{"compound": "Cs2PdC2", "space_group": "P-3m1", "method": "GW (G0W0 from PBE)", "calculated smallest direct gap [eV]": 2.427}
{"compound": "Cd4S2SeTe", "space_group": "Pm, No. 6", "system": "at 1.5 GPa", "method": "DFT (PBEsol)", "distance from Te to its farthest first-shell neighbor [angstrom]": 2.776, "volumetric strain [%]": -2.652}
{"compound": "PbGeSi2O8", "space_group": "C2, No. 5", "method": "r2SCAN meta-GGA", "electron effective mass [m₀]": 0.82}
{"compound": "LaScRu2O6", "space_group": "R3, No. 146", "method": "MACE-MPA-0 (machine-learned potential)", "volume per atom [Å3/atom]": 12.4}
{"compound": "gamma-MoC", "space_group": "P-6m2", "system": "+0.75% shear strain between [1-100] and [11-20]", "method": "DFT (PBE)", "remark": "without LO-TO splitting", "highest optical phonon frequency at Γ [1/cm]": 592}
{"compound": "BaSnN3", "space_group": "Pm-3m, No. 221", "method": "r2SCAN meta-GGA", "frequency of the lowest Γ-point optical mode (negative values denote imaginary frequencies) [1/cm]": 127.3}
{"compound": "Li2NbSe2", "space_group": "P-4m2, No. 115", "method": "DFT-LDA", "volume per atom [Å3/atom]": 19.6}
{"compound": "TiSnF8", "system": "nanosheet, +1% biaxial strain in its plane", "method": "DFT (PBEsol)", "ionization energy [eV]": 10.39}
{"compound": "Co4HfAl3", "space_group": "Im-3m, No. 229", "method": "PET-OMat-S (machine-learned potential)", "E_f [eV/atom]": -0.53}
{"compound": "CaTl2Si2", "space_group": "P4mm, No. 99", "system": "+1% biaxial strain in the (110) plane, other dimensions held", "method": "DFT (PBE)", "remark": "doubtful", "mean density of states in a window of roughly ±0.2 eV centred on E_F [states/eV per atom]": 0.281}
{"compound": "TiCu", "space_group": "R-3m, No. 166", "method": "DFT-LDA", "remark": "without LO-TO splitting", "highest optical phonon frequency at Γ [1/cm]": 259}
{"compound": "Mn2TeO6", "space_group": "P42/mnm", "system": "-3% uniaxial strain along [110]", "method": "DFT (PBEsol)", "highest spin magnetic moment among all atomic sites [μB]": 2.916, "strain-induced change in total energy [meV per atom]": 10.62, "uniaxial stress (tension positive) [GPa]": -10.72}
{"compound": "Ba2CoS2Br2", "space_group": "I4/mmm", "system": "no spin", "method": "revPBE", "remark": "doubtful", "mean density of states in a window of roughly ±0.4 eV centred on E_F [states/eV per atom]": 0.856}
{"compound": "In2SbBi", "space_group": "P4mm, No. 99", "method": "PBE+D3(BJ)", "lattice parameter a [angstrom]": 4.892, "c lattice constant [angstrom]": 14.27, "theoretical density [g/cm^3]": 8.174, "average nearest-neighbour interatomic distance [angstrom]": 3.068, "minimum first-shell distance around Sb [angstrom]": 3.030, "distance from Sb to its farthest first-shell neighbor [angstrom]": 3.050}
{"compound": "wurtzite CdSe", "method": "r2SCAN+rVV10", "isotropic shear modulus μ (Hill approximation) [GPa]": 13.94, "isotropic Young's modulus in the Voigt–Reuss–Hill (VRH) scheme [GPa]": 38.52, "C11 [GPa]": 73.57, "C12 [GPa]": 47.59, "C13 [GPa]": 40.40, "expt.": "shear modulus 15.29 GPa (polycrystal, 295 K, from pulse-echo speeds of sound), Young's modulus 50 GPa, C11 74.1 GPa, C12 45.2 GPa, C13 39.3 GPa (hexagonal, point group 6mm, single crystal)"}
{"compound": "Sn2HfZrO6", "space_group": "P4/mmm, No. 123", "method": "DFT (PBEsol)", "remark": "doubtful", "electron effective mass [m₀]": 0.24}
{"compound": "WSe2", "system": "nanosheet, +0.5% biaxial strain in its plane", "method": "r2SCAN meta-GGA", "electron effective mass [m₀]": 0.31}
{"compound": "SnGeSi2O8", "space_group": "Pm, No. 6", "system": "-1% biaxial strain in the (010) plane", "method": "DFT-LDA", "strain-induced change in total energy [meV per atom]": 2.631, "average in-plane stress (tensile positive) [GPa]": -4.791}
{"compound": "YPd3Ge", "space_group": "P4mm, No. 99", "system": "+1% biaxial strain in the (001) plane", "method": "DFT (PBEsol)", "mean density of states in a window of roughly ±0.2 eV centred on E_F [states/eV per atom]": 0.543, "strain-induced change in total energy [meV per atom]": 1.581, "average in-plane stress (tensile positive) [GPa]": 1.361}
{"compound": "Mg2ZnO3", "space_group": "P-6m2, No. 187", "system": "+2.4% uniaxial strain along [1-100]", "method": "DFT (PBE)", "lattice parameter a [angstrom]": 3.567, "c lattice constant [angstrom]": 12.84, "theoretical density [g/cm^3]": 3.874, "average nearest-neighbour interatomic distance [angstrom]": 2.040, "minimum first-shell distance around Mg [angstrom]": 2.039, "distance from Mg to its farthest first-shell neighbor [angstrom]": 2.154}
{"compound": "Hg2Mg2S3Se", "space_group": "P3m1, No. 156", "method": "r2SCAN meta-GGA", "directional harmonic mean hole mass ⟨1/m_h*⟩⁻¹ [m₀]": 0.321}
{"compound": "fluorite-type LaH2", "space_group": "Fm-3m, No. 225", "method": "PET-OMat-S (machine-learned potential)", "frequency of the lowest Γ-point optical mode (negative values denote imaginary frequencies) [1/cm]": 796.1}
{"compound": "BaCaHf2O6", "space_group": "Fm-3m, No. 225", "method": "DFT-LDA", "directional harmonic mean hole mass ⟨1/m_h*⟩⁻¹ [m₀]": 1.182}
{"compound": "NiCu2O4", "space_group": "I41/a, No. 88", "method": "r2SCAN meta-GGA", "E_f [eV/atom]": -0.69}
{"compound": "Mg2CdHg3O6", "space_group": "R3, No. 146", "method": "DFT (PBEsol)", "lattice parameter a [angstrom]": 5.981, "c lattice constant [angstrom]": 17.53, "theoretical density [g/cm^3]": 7.876, "average nearest-neighbour interatomic distance [angstrom]": 2.064, "minimum first-shell distance around Cd [angstrom]": 2.144, "distance from Cd to its farthest first-shell neighbor [angstrom]": 2.230}
{"compound": "PtSeTe", "system": "sheet", "method": "LDA (VWN)", "mean density of states in a window of roughly ±0.2 eV centred on E_F [states/eV per atom]": 0.309}
{"compound": "Lu2O2Se", "space_group": "P-3m1, No. 164", "method": "GW (G0W0 from PBE)", "remark": "doubtful", "calculated bandgap [eV]": 3.29}
{"compound": "Mo2VReS8", "space_group": "Pmm2, No. 25", "method": "PBE+D3(BJ)", "mean density of states in a window of roughly ±0.4 eV centred on E_F [states/eV per atom]": 0.404}
{"compound": "Hg2Zn2SeSTe2", "space_group": "P3m1, No. 156", "system": "+3% uniaxial strain along [0001]", "method": "CHGNet 0.3.0 (machine-learned potential)", "volume per atom [Å3/atom]": 29.4}
{"compound": "GeSi5", "space_group": "I-4m2, No. 119", "system": "at 1 GPa", "method": "TPSS", "volume per atom [Å3/atom]": 20.5}
{"compound": "fcc Ir", "space_group": "Fm-3m", "method": "WC", "mean density of states in a window of roughly ±0.2 eV centred on E_F [states/eV per atom]": 0.912, "mean Fermi speed [10⁵ m/s]": 7.899}
{"compound": "Hf3CN", "space_group": "R-3", "method": "PET-OMat-S (machine-learned potential)", "bulk modulus K [GPa]": 193}